Calculated properties

When CdCl2 [P-3m1] is calculated with HSE06@PBE, the calculated electronic band gap is 4.78 eV. Experimentally, CdCl2 (R-3m) has a band gap of 6.4 eV (single crystal, near-normal-incidence reflectance).